{"compound": "MgTaCoOs intermetallic", "space_group": "No. 216", "system": "(331) slab", "method": "r²SCAN", "surface energy [J/m2]": 2.55}
{"compound": "ordered In0.5Al0.5Se0.5S0.5", "space_group": "No. 46", "method": "r²SCAN", "volume [Å³/atom]": 24.4}
{"compound": "Bi16GeSi11O47(O2)", "space_group": "No. 1", "method": "r²SCAN", "self-trapping energy of the hole polaron [eV]": 1.49, "self-trapped hole (STH) level above Ev [eV]": 3.05}
{"compound": "Ni7OsO8", "space_group": "Fmm2", "method": "r2SCAN+U", "maximum local moment m_max [μ_B]": 1.65, "saturation magnetic polarisation Js [T]": 0.00, "abs(P(EF)) [%]": 0.00, "energy advantage of parallel spin alignment over the best alternative arrangement [meV per magnetic atom]": -61.8}
{"compound": "ZnGeTeO6", "space_group": "No. 149", "system": "neutral oxygen vacancy (V_O), O-rich", "method": "r²SCAN", "ΔEf [eV]": 2.84}
{"compound": "Co2Ni5Si (cobalt nickel silicide)", "space_group": "No. 123", "method": "r²SCAN", "maximum local moment m_max [μ_B]": 2.11, "saturation magnetic polarisation Js [T]": 0.83, "abs(P(EF)) [%]": 58, "energy advantage of parallel spin alignment over the best alternative arrangement [meV per magnetic atom]": 4}
{"compound": "PbSb2O6-type strontium metaantimonate", "system": "start: r²SCAN", "method": "GW (G0W0 from r2SCAN)", "computed bandgap energy [eV]": 5.68, "expt.": "band gap 5.0 eV (powder, optical)"}
{"compound": "LaYAl2O6 (lanthanum yttrium aluminum oxide)", "space_group": "No. 26", "system": "(010) slab", "method": "r²SCAN", "ionization potential (IP) [eV]": 6.33}
{"compound": "CsLa2Ni4As4O2", "space_group": "I4/mmm", "method": "r²SCAN", "G-modulus [GPa]": 31, "Young's modulus E [GPa]": 79}
{"compound": "Cs2LuYSi2S8", "space_group": "No. 4", "method": "r²SCAN", "net spin moment [Bohr magnetons per atom]": 0.00}
{"compound": "La2Ni2Zn intermetallic", "space_group": "No. 71", "system": "(011) slab, no spin", "method": "r²SCAN", "work function [eV]": 2.45}
{"compound": "yttrium hexaboride", "space_group": "No. 221", "system": "(211) slab", "method": "r²SCAN", "surface energy [J/m2]": 1.85}
{"compound": "Rb3HoO3 (rubidium holmium oxide)", "space_group": "No. 12", "method": "r²SCAN", "formation energy per atom [eV per atom]": -2.11}
{"compound": "BaLa24As23", "space_group": "I4/mmm", "system": "(112) surface", "method": "r2SCAN+rVV10", "remark": "perhaps lowered by a distortion", "surface energy [J/m2]": 0.83}
{"compound": "La2PtSe2 (lanthanum platinum selenide)", "space_group": "No. 62", "method": "r2SCAN+rVV10", "net spin moment [Bohr magnetons per atom]": 0.00}
{"compound": "TiMoN2 (titanium molybdenum nitride)", "space_group": "No. 62", "method": "r²SCAN", "formation energy per atom [eV per atom]": -1.18}
{"compound": "Ba3Ir2Ga3 intermetallic", "space_group": "No. 63", "method": "r²SCAN", "net spin moment [Bohr magnetons per atom]": 0.00}
{"compound": "Cs3LuH6 (cesium lutetium hydride)", "space_group": "No. 87", "method": "HSE", "computed bandgap energy [eV]": 3.82}
{"compound": "magnesium aluminum oxide", "space_group": "No. 74", "method": "HSE", "formation energy per atom [eV per atom]": -3.06, "expt.": "MgAl2O4 (spinel, Fd-3m): formation enthalpy -549.5 kcal/mol (298.15 K, activity-corrected Al-Mg melt equilibrium)"}
{"compound": "Sn(TeO3)2", "space_group": "No. 205", "system": "neutral oxygen vacancy (V_O)", "method": "r²SCAN", "vacancy-induced change in total magnetic moment [μ_B]": 0.00}
{"compound": "argentous oxide", "space_group": "No. 72", "method": "HSE", "computed min. direct gap [eV]": 1.23, "computed E_gap with SO coupling [eV]": 0.91, "expt.": "Ag2O (Pn-3m): band gap 1.2 eV (300 K), band gap 1.2 eV (approximate value)"}
{"compound": "Ca2TiO4", "space_group": "P21/c", "method": "r²SCAN", "net spin moment [Bohr magnetons per atom]": 0.00}
{"compound": "Mg14Cd7Zn14GeSe34", "space_group": "No. 8", "system": "(201) slab", "method": "r²SCAN", "remark": "may be polar", "surface energy [J/m2]": 0.52}
{"compound": "SrAu2SnSe4", "space_group": "C2221", "method": "HSE", "computed bandgap energy [eV]": 1.28}
{"compound": "Mn2SnO6 (manganese tin oxide)", "space_group": "No. 60", "system": "(311) slab", "method": "r²SCAN", "surface energy [J/m2]": 1.43}
{"compound": "MgZr", "space_group": "P4/nmm", "method": "r²SCAN", "formation energy per atom [eV per atom]": 0.01}
{"compound": "AcTcGe3", "space_group": "Pm-3n", "method": "r²SCAN", "volume [Å³/atom]": 20.7}
{"compound": "BaPbSnF6", "space_group": "P4/nmm", "system": "element: F, temperature: 800, vacancies: 0", "method": "PET-MAD corrected by r2SCAN+U, by classical dynamics", "remark": "from a line fitted to a curved Arrhenius plot", "activation energy of fluorine self-diffusion in the defect-free crystal from molecular dynamics with a DFT-corrected interatomic potential [eV]": 0.51}
{"compound": "Ni6Pt intermetallic", "space_group": "No. 12", "system": "(31-1) slab", "method": "RPBE", "DFT-RPBE adsorption energy E_ads of H [eV]": -0.42, "E_ads of CH3 (RPBE) [eV]": 0.68, "RPBE adsorption energy of H relative to that of CH3 [eV]": -1.10}
{"compound": "caesium tantalate", "space_group": "No. 57", "system": "(100) slab", "method": "r²SCAN", "surface energy [J/m2]": 0.35}
{"compound": "PbHg10Ge4Te20", "space_group": "I-4", "method": "r2SCAN+rVV10", "bulk modulus B0 [GPa]": 32}
{"compound": "bismuth nickel oxide", "space_group": "No. 161", "method": "r2SCAN+U", "net spin moment [Bohr magnetons per atom]": 0.20}